Calculated properties

Crystal  Symmetry  System  Theory  Remark  Result  lab value
Ti2KCsO12I2  C2  -  GGA-PBEsol  -  volume 16.5 Å3/atom  -
Ru3CuAl4  P4/mmm  -  r²SCAN  -  mean density of states in a window of roughly ±0.4 eV centred on E_F 0.378 states/eV per atom  -
TaLaBa2O6  R-3  -  PBE0  -  theoretical widest gap in the density of states around E_F 5.931 eV; theoretical occupied-unoccupied gap 5.931 eV  -
AgP2VS6  P2/c  sheet, 2 layers  PBEsol+DMFT  not the ground state  largest local d moment surviving at long times in the paramagnet 2.017 Bohr magnetons; maximum instantaneous local moment of a d shell 2.470 Bohr magnetons  -
pyrite-type zinc peroxide  -  -  rSCAN  -  theoretical widest gap in the density of states around E_F 2.808 eV; theoretical occupied-unoccupied gap 2.808 eV  ZnO2 (Pa-3): band gap = 4.6 eV (nanostructure, optical absorption)
Pb4MgSe5 (100) surface  C2/m  12.2 Å film  MACE-MPA-0 (machine-learned potential)  -  surface energy 0.27 J m-2  -
BeSrAsH  P3m1  neutral As vacancy, 36-atom cell  r²SCAN  -  average outward breathing displacement of the defect's nearest neighbours 0.134 Å; maximum displacement of a host atom from its unrelaxed position 0.149 Å  -
spinel nickel germanate  -  Pd replacing Ni, 1 in 8  r²SCAN  doubtful  cell spin magnetic moment 16 Bohr magnetons  -
L12 Ru3Nb  -  Zn replacing Nb, 1 in 8  DFT-LDA  -  mean density of states in a window of roughly ±0.4 eV centred on E_F 1.136 states/eV per atom  -
IrHfSb  P-42m  -  PET-OMat-S (machine-learned potential)  -  B_0 144 GPa  -
Re2SSe3  P-1  -  rVV10  -  volume 21.0 Å3/atom  -
Rh4ScLa2P3  P-4m2  neutral Sc on the Rh site (site 1 of 3), 30-atom cell  GGA-PBEsol  -  mean density of states in a window of roughly ±0.4 eV centred on E_F 0.549 states/eV per atom  -
eta-Mn3N2  I4/mmm  -  PET-OMat-S (machine-learned potential)  not the ground state  volume 9.7 Å3/atom  -
SnHfGeSiO8  Imm2  -  WC  -  CBM effective mass 0.29 m0  -
Mn2SnF6  P-31m  (11-20) surface, 11.1 Å film  r²SCAN  -  EA 2.25 eV  -
Al3InAs3Sb (010) surface  Cm  10.4 Å film  vdW-DF-cx  -  EA 4.40 eV  -
TiNb2Ta3C6  P-1  -  GGA-PBEsol  -  mean density of states in a window of roughly ±0.4 eV centred on E_F 0.333 states/eV per atom  -
Ta2CrSe6  C2/m  -  r2SCAN+rVV10  -  magnetic moment per atom 0.28 μB per atom  -
AsS2  C2  free-standing 2D crystal, 1 layer  mTASK  -  EA 2.59 eV  -
GaCd2AgS4 (100) surface  I-42m  5.7 Å film  HSE12  -  theoretical direct gap E_g,dir 2.884 eV  bulk GaCd2AgS4 (Pmn21): band gap = 2.28 eV (single crystal, 297 K, optical absorption edge)
Ga3Fe13  Amm2  Zn replacing Ga (next to 12 Fe and 2 Ga), 1 in 6  GGA-PBEsol  -  mean density of states in a window of roughly ±0.4 eV centred on E_F 0.878 states/eV per atom; spin polarisation of the electronic states near the Fermi level -16.51 %; cell spin magnetic moment 56.53 Bohr magnetons; largest local spin magnetic moment μ_spin 2.398 Bohr magnetons  -
GaIn2Sc5N8  Cm  -  HSE  -  theoretical widest gap in the density of states around E_F 2.358 eV; theoretical occupied-unoccupied gap 2.358 eV  -
Sc3SiSe2  C2/c  neutral Sc vacancy (site 2 of 2), 36-atom cell  r2SCAN+D3(BJ)-ATM  -  mean density of states in a window of roughly ±0.4 eV centred on E_F 0.249 states/eV per atom  -
HgK2Rb2P2  R-3m  Ag replacing Hg, 1 in 4  GGA-PBEsol  -  cell spin magnetic moment 1 Bohr magnetons; largest local spin magnetic moment μ_spin 0.175 Bohr magnetons  -
Cu2LaAsP  Cmcm  -  mBEEF  doubtful: it includes the strain energy of another functional's geometry  ΔE_f -0.75 eV per atom  -
AlNiPt2Co2 (010) surface  C2/m  5.5 Å film  GGA-PBEsol  -  work function φ 5.10 eV  -
Zn7Se6Te  Imm2  neutral Se vacancy (site 3 of 3), 28-atom cell  TASK  -  theoretical widest gap in the density of states around E_F 2.225 eV; theoretical occupied-unoccupied gap 2.225 eV  -
Bi2SrLi4  R-3m  -  PET-MAD-S 1.6 (machine-learned potential)  without LO-TO splitting  top zone-centre optical mode 357 cm-1  -
Cu2CoPbSe4  Fmm2  -  GGA-PBEsol  -  length of lattice vector a 8.120 Å; b-axis lattice constant 8.131 Å; lattice parameter c 10.88 Å; D_calc 6.557 g/cm^3; mean distance to the closest neighbouring atom 2.374 Å; mean separation ⟨d⟩ between cobalt and its 4 closest neighbors 2.288 Å  -
Sc2In2S  R-3m  neutral O interstitial, 35-atom cell  HSE  -  mean density of states in a window of roughly ±0.4 eV centred on E_F 0.436 states/eV per atom  -
InAg2BS4 (100) surface  I-4  8.3 Å film  r2SCAN+D4  -  theoretical band-gap energy 1.45 eV  -
CoPt5  P4/mmm  -  r²SCAN  doubtful: it includes the strain energy of another functional's geometry  ΔE_f -0.07 eV per atom  -